{"formula": "ferroelectric Sn₂P₂S₆", "case": "at the r²SCAN equilibrium geometry", "xc": "DD-RSH-CAM with spin-orbit coupling", "calculated minimum direct band gap [eV]": 3.19}
{"formula": "orthorhombic In₂Te₃", "sg": "Imm2, orthorhombic", "xc": "HSE06+D3", "calculated minimum direct band gap [eV]": 1.03, "observed": "In2Te3 (F-43m): smallest direct gap = 1.14 eV (298 K)"}
{"formula": "monoclinic Na₂In₂SiS₆", "sg": "Cc, monoclinic", "xc": "B3LYP", "calculated minimum direct band gap [eV]": 3.57, "observed": "band gap = 3.27 eV (monoclinic)"}
{"formula": "triclinic KAg₂SbS₃", "sg": "P-1, triclinic", "xc": "DFT-HSE06", "calculated minimum direct band gap [eV]": 2.70}
{"formula": "RbCaF3", "sg": "Pm-3m", "xc": "revTPSS", "calculated minimum direct band gap [eV]": 6.94, "observed": "band gap = 10.9 eV"}
{"formula": "rhombohedral KIO₃", "xc": "r²SCAN, corrected for spin-orbit coupling", "calculated minimum direct band gap [eV]": 2.70, "observed": "KIO3 (P1): optical gap = 4.02 eV (single crystal, 298 K, optical absorption edge)"}
{"formula": "DyVO4", "sg": "I41/amd", "xc": "HSEsol", "remark": "4f levels left out", "calculated minimum direct band gap [eV]": 4.58, "observed": "optical gap = 3.72 eV (roughly, at an unstated temperature, by diffuse reflectance, on a polycrystal)"}
{"formula": "1T-ZrS2", "sg": "P-3m1", "case": "on the r2SCAN+rVV10 structure", "xc": "QSGW with the vertex", "calculated minimum direct band gap [eV]": 2.61}